Compound	Symmetry	System	Method	Remark	Result	measured
TiNbCSn	P-6m2	Ga substituting for Sn (next to 6 Nb and 6 Sn), 1 in 8	DFT-PBEsol	-	electronic density of states near the Fermi level (within about 0.4 eV) 0.487 states/eV per atom	-
delafossite copper aluminum dioxide	R3̄m	-	DFT-HSE06	-	length of lattice vector a 2.855 Å; length of lattice vector c 16.93 Å	a = 2.863, c = 16.979 Å (diffraction)
SmZn2Al2	I4/mmm	-	DFT-PBEsol	not the ground state	length of lattice vector a 4.148 Å; length of lattice vector c 10.93 Å; theoretical density 5.920 g cm⁻³; average nearest-neighbor distance ⟨dNN⟩ 2.632 Å; shortest nearest-neighbor distance 2.423 Å	-
Ta2RuPt	I4/mmm	Mo substituting for Ru, 1 in 8	DFT-r2SCAN	-	electronic density of states near the Fermi level (within about 0.4 eV) 0.727 states/eV per atom	-
HgInPSe	R3m	Ga atom occupying an In lattice site, 25% Ga-doped	DFT-HSE06	-	length of lattice vector a 4.186 Å; length of lattice vector c 20.98 Å; average distance from the impurity site to the 4 nearest atoms 2.448 Å; relative change in mean atomic volume -2.934 %	-
V₂Ru₃Ir₃	Pm	-	SCAN+rVV10	-	electronic density of states near the Fermi level (within about 0.4 eV) 0.929 states/eV per atom	-
BaCa2ZnSe4	Cmcm	neutral Se vacancy (next to 4 Ca), 32-atom cell, from the pure elements	r²SCAN+rVV10	-	formation energy E_f 5.00 eV	-
CdIn8	I4/mmm	-	OFR2	-	electronic density of states near the Fermi level (within about 0.4 eV) 0.428 states/eV per atom	-
rhombohedral sodium azide	-	-	r²SCAN+rVV10	-	ΔEf -0.17 eV per atom	formation enthalpy = 21.7 kJ/mol (298.15 K)
La₂Pd₂Ge (101)	P4/mbm	thickness t = 10.6 Å	DFT-HSE06	-	workfunction 2.92 eV	-
Mo₃W₅N₈	C2/m	-	PET-OMat-S (machine-learned potential)	-	polycrystalline shear modulus in the Voigt-Reuss-Hill approximation 205.3 GPa; aggregate Young's modulus Y (VRH) 521.5 GPa; highest Γ-point phonon frequency of the simulation cell 596.9 cm^-1; mixing enthalpy with respect to P63/mmc MoN and P63/mmc WN 3.229 meV/atom; Poisson's ratio from the Hill-averaged bulk and shear moduli 0.270; vL (polycrystal) 6.966 km s⁻¹	-
BaSrO₄	Pmmm	-	RPA@r²SCAN	-	mixing enthalpy with respect to Immm SrO₂ and Immm BaO₂ 34.15 meV/atom	-
CdZn₃STe₃	Pm	neutral Te vacancy (site 6 of 6), 32-atom cell, chemical potentials of the pure elements	DFT (LDA)	doubtful: it includes the strain energy of another functional's geometry	formation energy E_f 3.43 eV	-
Au₄Ag₇Sb (110)	C2/m	thickness t = 11.2 Å	DFT-r2SCAN	-	specific surface energy 0.95 J/m^2	-
ZrV₂Te₆	-	P atom occupying a Te lattice site (next to 2 V and 1 Zr) in a sheet, 1/18 substitution	HISS	-	largest local magnetic moment (spin contribution) 2.013 μB	-
calcium titanium trioxide	Imma	P atom occupying an O lattice site (4-fold site), 1/24 substitution	DFT-PBEsol	-	substitution energy 7.77 eV	-
FeCoNi (110)	P4/mmm	thickness t = 6.9 Å	optPBE-vdW	-	magnetic moment 1.70 μ_B/atom	-
RaHN	I4mm	C atom occupying a N lattice site, 1/8 substitution	rSCAN	-	M_tot per cell 1 μB; largest local magnetic moment (spin contribution) 0.391 μB	-
scheelite-type scandium orthovanadate (101)	-	thickness t = 4.4 Å	DFT-PBEsol	-	specific surface energy 0.51 J/m^2	-
CoPtNi2SiGe	Imm2	-	SOGGA	-	electronic density of states near the Fermi level (within about 0.4 eV) 0.754 states/eV per atom	-
BaAgCuAs₂	P4/nmm	-	MS0	-	electronic density of states near the Fermi level (within about 0.4 eV) 0.376 states/eV per atom	-
KCuS (001)	Pnma	thickness t = 15.5 Å	DFT-r2SCAN	-	conduction band minimum below the vacuum level 2.21 eV	-
mercury(II) sulfide (001)	P4₂/mnm	thickness t = 12.5 Å	HSEsol+SOC	-	IP 6.24 eV	HgS (phase not stated): ionisation energy = 5.9 eV (photoelectric threshold)
Cd₃SnSe₄ (100)	I4̄2m	thickness t = 12.5 Å	DFT-PBEsol	-	conduction band minimum below the vacuum level 4.72 eV	-